Calculated properties

## cubic BaF2 in Fm-3m, La substituting for Ba, 1 in 8
LDA results
remark: doubtful: it includes the strain energy of another functional's geometry
substitution energy: 1.31 eV

## Al1 Ga1 In3 P5 in Imm2, (010) facet, film thickness 4.0 Å
r²SCAN results
ionization energy: 5.59 eV

## Hf2 Nb1 O16 Ta1 Ti4 in Imm2
GGA-PBEsol results
formation energy: -3.10 eV/atom

## SnGe3 in R3m, (11-20) surface, 4.2 Å film, hydrogen-capped
GGA-PBE results
electron affinity: 3.25 eV

## Ti2NbTa2C5 in R3m
GGA-PBEsol results
lattice constant a: 3.108 Å
lattice constant c: 37.94 Å

## In1 Pb1 in C2/m, (010) facet, film thickness 3.4 Å
SevenNet-0 (machine-learned potential) results
surface energy: 0.34 J/m2

## α-SnO in P4/nmm, two-dimensional crystal, 4 ML
rSCAN results
ionization energy: 4.42 eV
experimental value: SnO (P4/nmm): ionisation energy = 4.65 eV (film, p-type, measured in air, photoelectron spectroscopy in air)

## ordered Sn0.625Si0.375 in P-43m
r²SCAN results
bulk modulus: 57 GPa

## O5 P1 Ta1 in C2/c
GGA-PBEsol results
formation energy: -2.67 eV/atom

## rutile HfO2 in P4_2/mnm, (100) facet, film thickness 7.3 Å
GGA-PBE results
mean distance to the nearest neighbour: 2.010 Å
distance between the film's outermost nuclei: 6.819 Å
shortest distance between two atoms: 1.984 Å

## Ru1 Si3 W2 Zr3, (010)-oriented film, approximately 12 Å in thickness, {10-10}-oriented in the parent hexagonal frame, platinum in place of the outermost silicon
revPBE results
work function: 3.56 eV

## Cd2Ag2AsPO8 in Amm2
MACE-MPA-0 (machine-learned potential) results
volume: 13.7 Å³/atom

## Fe1 Ni1 Te2 in P-3m1
MACE-MPA-0 (machine-learned potential) results
volume: 18.7 Å³/atom

## InGaO3 in R32
LDA results
density: 7.080 g/cm³
mean distance to the nearest neighbour: 2.012 Å
lattice constant a: 5.239 Å
lattice constant c: 13.77 Å
mean distance from Ga to its 6 nearest neighbours: 2.008 Å

## TiCrCl6 in C2, sheet, 2 layers
LDA results
work function: 5.42 eV

## Cd3 Hg1 Te5 Zn1 in R3m, (11-20) facet, film thickness 6.9 Å
GGA-PBE results
electron affinity: 3.94 eV

## Hg1 Li3 in Fm-3m
r²SCAN results
density of states within about 0.2 eV of the Fermi level: 0.396 states/eV per atom
mean Fermi velocity: 8.343 10⁵ m/s

## In3GaP4 in R3m, (11-20) surface, 8.2 Å film
GGA-PBEsol results
electron affinity: 4.00 eV

## Al2 Ga1 In1 P4 in Pm, tin incorporated on the indium sublattice (SnIn), on 1 of 4 sublattice sites
GGA-PBE results
remark: doubtful
substitution energy: 1.03 eV

## H1 Si4, two-dimensional crystal, Cl-terminated in place of the outermost H
HSE06@PBE results
calculated band gap: 1.50 eV

## Co1 Ir3 Sb4 Ti4 in P-43m
r²SCAN results
volume: 18.7 Å³/atom

## WMo2Si6 in C222
GGA-PBE results
bulk modulus: 211 GPa

## Bi4 I4 S1 Se3 in Pm
GGA-PBEsol results
mean electron effective mass: 0.28 m_e

## WCrSi4 in C2/m, (100) surface, 15.3 Å film
GGA-PBE results
remark: doubtful
density of states within about 0.2 eV of the Fermi level: 0.406 states/eV per atom

## TiWNi2 in P4/mmm, (110) surface, 7.5 Å film
GGA-PBEsol results
work function: 4.19 eV

## wurtzite AlN, neutral aluminum monovacancy (VAl), 36-site supercell, μ_Al at the Al-rich limit
r²SCAN+D3(BJ)-ATM results
formation energy: 9.76 eV

## In1 N4 Sc2 Y1 in I4/mmm
LDA results
mean electron effective mass: 0.30 m_e

## C49 TiSi2
GGA-PBEsol results
volume: 14.0 Å³/atom
experimental value: TiSi2 (Fddd): volume = 14.14 Å³/atom (diffraction)

## Hf1 Si8 Ti3 W3 Zr1 in Pmm2
GGA-PBE results
formation energy: -0.31 eV/atom

## zinc-blende Si0.5Ge0.5, (110) facet, 9.9 Å film with H-terminated surfaces
GGA-PBE results
ionization energy: 4.55 eV

## Pt1 Se2 Te2 Ti1 in Pm, bismuth incorporated on the tellurium sublattice (BiTe) (next to 1 Pt and 2 Ti), on 1 of 8 sublattice sites
PBE+D3(BJ) results
lattice constant a: 5.984 Å
lattice constant b: 3.673 Å
lattice constant c: 6.213 Å
mean distance from the doped site to its 3 nearest neighbours: 2.962 Å
change in volume per atom: 0.235 %

## Cs2AgInBr3Cl3 in Fmm2, neutral Cl vacancy (4-fold site), 30-atom cell, from the pure elements
r²SCAN results
formation energy: 2.67 eV